GGA-PBEsol gives ordered Si1.5Ge0.5C (space group I-4m2) (uniaxial strain ε = +0.8% along [110]) a theoretical Eg of 0.00 eV.

rVV10 predicts that WSTe (space group R3m) has a V/N of 22.2 Å³ per atom.

GFN1-xTB (tight binding) predicts that Al6GaSbAs6 (space group Imm2) (remark: without LO-TO splitting) has an ω_max(Γ) of 386 cm-1.

LDA (VWN) gives IrPtGeSi (space group Pmn2_1) a near-Fermi-level density of states (DOS, window half-width ≈ 0.2 eV) of 0.144 states/eV per atom.

GGA-PBE predicts that AlCuO2 (space group P3m1) (P = 4 GPa) has a V/N of 11.0 Å³ per atom. In experiments on AlCuO2 (R-3m) at ambient pressure, the volume is 10.04 Å³/atom (diffraction).

PET-OMat-S (machine-learned potential) gives Li6CSe (space group P-6m2) a polycrystalline shear modulus in the Voigt-Reuss-Hill approximation of 17.94 GPa, an isotropic Young's modulus in the Voigt–Reuss–Hill (VRH) scheme of 46.10 GPa, a C11 of 69.13 GPa, a C12 of 43.39 GPa, a C13 of 1.62 GPa and a C33 of 91.51 GPa.

PBE+D3(BJ) predicts that ordered W0.5Mo0.5Se2 (space group Pmmn) has a harmonic average of the effective mass of holes over crystal directions of 0.902 m0.

GFN1-xTB (tight binding) predicts that MoNbS3Se (space group P3m1) (remark: without LO-TO splitting) has an ω_max(Γ) of 365 cm-1.

SCAN gives Al2CoIr (space group Fm-3m) a theoretical Eg of 0.00 eV.

GGA-PBE predicts that a freestanding sheet of SnSSe (uniaxial strain εyy = +0.75%, y in-plane and ⊥ shortest lattice vector) has an in-plane lateral strain of -0.178 %.

GGA-PBE gives NiNa2O2 (space group Cmc2_1) a ΔHf of -1.20 eV/atom.

SevenNet-0 (machine-learned potential) gives Cu3Co3Fe2 (space group P4mm) a C44 of 82.23 GPa.

PET-OMAD-S (machine-learned potential) gives ordered In0.5Sc0.5N (space group Cm) a V/N of 14.7 Å³ per atom.

PBE+U gives CrNaS2O8 (space group C2/m) a lattice parameter a of 8.140 Å, a lattice parameter b of 5.200 Å, a lattice parameter c of 7.281 Å and a conventional unit-cell parameter β of 90.60 degrees. Measurements on it find a = 7.956, b = 5.112, c = 7.109 Å (on the paper's own axes).

r2SCAN+SOC predicts that ordered Nb0.25Ta0.75 (space group Cmmm) has a near-Fermi-level density of states (DOS, window half-width ≈ 0.2 eV) of 1.397 states/eV per atom and an average vF of 4.493 10⁵ m/s.

PET-OMat-S (machine-learned potential) gives CuIr2 (space group I4/mcm) a K0 of 243 GPa.

r²SCAN gives ordered Sn0.5Si2Ge1.5C (space group Cm) ((001) biaxial strain, ε = -2%) a V/N of 17.0 Å³ per atom.

PBEsol+D3 predicts that SnPbI6 (space group R3) has a conduction-band effective mass of 0.99 m0.

PET-OMAD-S (machine-learned potential) predicts that Ga3B2P3Sb2 (space group R3m) has a K0 of 83 GPa.

GGA-PBEsol gives Co3Pt2Pd3 (space group P4mm) a density ρ of 13.88 g/cc, a mean NN distance of 2.560 Å, a lattice parameter a of 3.776 Å, a lattice parameter c of 7.437 Å and a mean distance between the palladium site and the 12 closest atoms of 2.714 Å.

GGA-PBE predicts that Sn2Ag3Pd3 (space group R-3m) has a near-Fermi-level density of states (DOS, window half-width ≈ 0.2 eV) of 0.359 states/eV per atom.

optB88-vdW predicts that Hf8C3N3 (space group C2/m) ((001) biaxial strain, ε = -2%) has a near-Fermi-level density of states (DOS, window half-width ≈ 0.4 eV) of 0.430 states/eV per atom.

GGA-PBEsol predicts that CsRbMgSe2 (space group P-4m2) has a static dielectric constant ε0 of 9.2.

PET-OMat-S (machine-learned potential) gives Al3Ga3As5Sb (space group P3m1) ((0001) biaxial strain, ε = +1%) a lowest ω_opt(Γ) (< 0 if imaginary) of 37.61 cm-1.

HSE06@PBE gives ordered Mg0.5Cd0.25Zn0.25O (space group P3m1) ((11-20) biaxial strain, ε = +2.4%) a theoretical direct band gap of 2.023 eV.

GFN1-xTB (tight binding) predicts that ordered In0.6Al0.4P (space group I-4m2) ((001) biaxial strain, ε = +2%) has a V/N of 24.7 Å³ per atom.

HSE06+D3(BJ) predicts that GaAl2BN4 (space group P-6m2) (at 4 GPa) has a theoretical Eg of 3.20 eV.

SCAN predicts that ordered Ta0.5Nb0.5Se4 (space group P422) ((001) biaxial strain, ε = +2.4%) has a near-Fermi-level density of states (DOS, window half-width ≈ 0.2 eV) of 0.258 states/eV per atom.

MACE-MPA-0 (machine-learned potential) gives Sr2HfZrO6 (space group Amm2) (remark: without LO-TO splitting) an ω_max(Γ) of 783 cm-1.

rev-vdW-DF2 gives SnGe3Se4 (space group Pm) (-3.6% uniaxial strain along [010], other dimensions held) an elastic strain energy of 8.869 meV/atom and a uniaxial stress σ (positive in tension) of -3.235 GPa.

LDA predicts that In2Au (space group Fm-3m) has a K0 of 79 GPa.

HSE gives NbTaO5 (space group Pm) (+2.4% biaxial strain parallel to (001), zero out-of-plane strain) a theoretical direct band gap of 3.222 eV.